Calculated properties

| Crystal | Space group | System | Functional | Remark | Volume [Å³ per atom] | observed |
|---|---|---|---|---|---|---|
| V4Cr3Fe intermetallic | C2 | - | PBEsol | - | 11.8 | - |
| SnSe | Fmm2 | at 4 GPa | rev-vdW-DF2 | - | 26.0 | SnSe (Fm-3m) at ambient pressure: volume 27.27 Å³/atom (diffraction) |
| NbOIBr | P1 | - | vdW-DF3-opt2 | - | 25.3 | - |
| NbMoCo2 intermetallic | Cmmm | - | MACE-MPA-0 (machine-learned potential) | - | 13.7 | - |
| Cu2HfP2 (copper hafnium phosphide) | P-3m1 | - | HSE06 | - | 15.4 | - |
| CaAuZn2Si | I4mm | - | rMS-RPBEl | - | 19.0 | - |
| TaAl2 | P4/nmm | - | r²SCAN | - | 17.5 | - |
| ThSi2-type YSi2 | I41/amd | -3% uniaxial strain along [100] | r2SCAN+D3(BJ)-ATM+SOC | - | 18.8 | unstrained YSi2 (P6/mmm): volume 17.53 Å³/atom (diffraction) |
| Pb4SSeTe2 | R-3m | - | r²SCAN | - | 31.3 | - |
| Ba2Pt intermetallic | R-3m | - | SevenNet-0 (machine-learned potential) | - | 49.7 | - |
| SmNi2P2 (samarium nickel phosphide) | Fmmm | - | PBEsol | - | 14.1 | - |
| Mg3La3Cu2AuZn3 | Imm2 | - | BEEF-vdW | - | 22.4 | - |
| Gd3ScS (gadolinium scandium sulfide) | Pm-3m | - | MACE-MPA-0 (machine-learned potential) | - | 30.2 | - |
| BeTe (beryllium telluride) | P-3m1 | - | GFN1-xTB (tight binding) | doubtful: it relaxed to a cell whose proportions differ from the given one's by over 8% | 23.8 | - |
| BaCd2PtSi (barium cadmium platinum silicide) | I4mm | - | optB86b-vdW | - | 23.6 | - |
| PbCdS2 (lead cadmium sulfide) | Pmn2_1 | at a pressure of 1 GPa | r²SCAN | - | 23.5 | - |
| NaAlH4 (sodium aluminum hydride) | Cmcm | - | PBEsol | - | 12.8 | NaAlH4 (I41/a): volume 11.92 Å³/atom (diffraction) |
| PtNi3Ge2Si2 | Amm2 | - | r²SCAN | - | 13.0 | - |
| SrMg2N2 | P-3m1 | +1.5% uniaxial strain along [1-100] | PBEsol | - | 14.3 | - |
| LiO | C2/m | at 3 GPa | PBEsol | - | 8.5 | LiO (P63/mmc) at ambient pressure: volume 8.37 Å³/atom (diffraction) |
| FeSi | Pm-3m | - | PET-MAD-S 1.6 (machine-learned potential) | - | 10.1 | - |
| La3FeBi intermetallic | R3m | ε_biax = -2% in the (0001) plane | LDA | - | 26.5 | - |
| AcCuF6 (actinium copper fluoride) | C2/m | at a pressure of 10 GPa | HSE06 | - | 11.8 | - |
| BaSrAuBi intermetallic | F-43m | - | PBEsol+D3(BJ) | - | 30.9 | - |
| MgZn3S2Te2 | R3m | - | vdW-DF3-opt1 | - | 24.6 | - |
| Ga3B2As5 | Imm2 | - | r²SCAN | - | 18.8 | - |
| Co2Ga3 intermetallic | P-3m1 | - | AM05 | - | 13.2 | - |
| In4Al2NSbAs4 | Pm | - | PBEsol | - | 24.8 | - |
| Be5Sc intermetallic | P6/mmm | - | SevenNet-l3i5 (machine-learned potential) | - | 10.4 | - |
| CdAg intermetallic | I4_1/amd | - | PBEsol | - | 18.1 | CdAg (Pm-3m): volume 18.46 Å³/atom (diffraction) |
| TiCu4ZnAl2 intermetallic | P4/mmm | - | MACE-MPA-0 (machine-learned potential) | - | 13.5 | - |
| Pt4S2Se5Te | P3m1 | +1% biaxial strain in the (0001) plane | r2SCAN+D3(BJ) | - | 20.8 | - |